crystal & symmetry & system & theory & remark & result & experimental value \\
\hline
monoclinic AlB$_3$PNAs$_2$ & Cm & - & M11-L & - & density of states within about 0.4 eV of the Fermi level 0.045 states/eV per atom & - \\
tetragonal Hf$_3$Pd & P4/mmm & - & GGA-PBEsol & - & density of states within about 0.4 eV of the Fermi level 0.904 states/eV per atom; highest zone-centre vibration of the computed cell 159.5 cm⁻¹ & - \\
orthorhombic ScIn$_2$S$_4$ & Imma & - & r2SCAN+SOC & - & density of states within about 0.4 eV of the Fermi level 0.404 states/eV per atom & - \\
orthorhombic Cr$_2$InB$_2$ & Cmmm & - & LDA & - & density of states within about 0.4 eV of the Fermi level 0.715 states/eV per atom & - \\
HfIn3N4 & Pm-3m & - & r2SCAN+SOC & - & density of states within about 0.4 eV of the Fermi level 0.252 states/eV per atom & - \\
Ba2SrMg & Cmmm & - & r²SCAN & - & density of states within about 0.4 eV of the Fermi level 1.193 states/eV per atom & - \\
YLuZnIn & I4/mmm & - & rVV10 & - & density of states within about 0.4 eV of the Fermi level 0.655 states/eV per atom & - \\
fcc ruthenium & - & - & AM05 & - & density of states within about 0.4 eV of the Fermi level 1.076 states/eV per atom & - \\
orthorhombic Hf$_3$C & Immm & - & optB88-vdW & - & density of states within about 0.4 eV of the Fermi level 0.772 states/eV per atom & - \\
tetragonal Rh$_3$Pt$_3$Au$_2$Zn$_4$ & I4/mmm & uniaxial [001] strain of -2.4% & GGA-PBEsol & - & density of states within about 0.4 eV of the Fermi level 0.715 states/eV per atom; energy relative to the unstrained cell 1.290 meV/atom; uniaxial stress, positive in tension -1.187 GPa & - \\
monoclinic Sr$_9$Te$_2$Se & C2/m & in the Ba$_9$Te$_2$Se lattice & HSE & - & density of states within about 0.4 eV of the Fermi level 0.759 states/eV per atom & - \\
monoclinic Ti2TaNbCu8 & C2/m & - & vdW-DF-cx & - & density of states within about 0.4 eV of the Fermi level 0.463 states/eV per atom & - \\
Ta2TiSi3C6 & P3m1 & - & GGA-PBEsol & - & density of states within about 0.4 eV of the Fermi level 0.310 states/eV per atom & - \\
Mg2CdIr9 & Imm2 & - & r2SCAN+rVV10 & - & density of states within about 0.4 eV of the Fermi level 0.563 states/eV per atom & - \\
Ba6SrCa2Zn3 & Cmm2 & -1.5% biaxial strain in the (001) plane & r²SCAN & - & density of states within about 0.4 eV of the Fermi level 1.107 states/eV per atom; energy relative to the unstrained cell 1.819 meV/atom; mean in-plane stress, positive in tension -0.500 GPa & - \\
Mg3Nd & Fm-3m & - & HSE12 & doubtful: the run may have ended in a false, metastable or unconverged electronic or spin state & density of states within about 0.4 eV of the Fermi level 1.202 states/eV per atom; spin polarisation near the Fermi level 50.00 %; largest spin moment on one atom 3.825 μB & ordered moment 1.3 μB (for Nd, 2 K, neutron diffraction) \\
monoclinic LaHgHfAs$_3$ & P2$_1$/m & - & HISS & - & density of states within about 0.4 eV of the Fermi level 0.165 states/eV per atom & - \\
trigonal In$_3$B$_3$As$_4$Sb$_2$ & P3m1 & - & LDA & - & density of states within about 0.4 eV of the Fermi level 0.185 states/eV per atom & - \\
triclinic Pt$_5$Ge & P$\bar{1}$ & - & r²SCAN & - & density of states within about 0.4 eV of the Fermi level 0.790 states/eV per atom & - \\
orthorhombic EuMg$_2$Ag & Cmcm & - & PBEsol+SOC & - & density of states within about 0.4 eV of the Fermi level 1.671 states/eV per atom; largest spin moment on one atom 6.538 μB; largest orbital moment on one atom, in size 0.348 μB & - \\
monoclinic Ta$_2$Nb$_3$W & Cm & - & optB88-vdW & - & density of states within about 0.4 eV of the Fermi level 1.196 states/eV per atom & - \\
Mn6ZnGaSn4 & P6/mmm & - & r²SCAN & - & density of states within about 0.4 eV of the Fermi level 0.580 states/eV per atom; spin polarisation near the Fermi level -45.43 %; largest spin moment on one atom 3.582 μB & - \\
tetragonal FeRuCuAl$_3$ & I4/mmm & - & BEEF-vdW & - & density of states within about 0.4 eV of the Fermi level 0.706 states/eV per atom; energy of mixing from Fe2CuAl3 and Ru2CuAl3 in the P4/mmm structure 16.70 meV/atom & - \\
monoclinic Ta$_5$W & C2/m & - & WC & - & density of states within about 0.4 eV of the Fermi level 1.145 states/eV per atom & - \\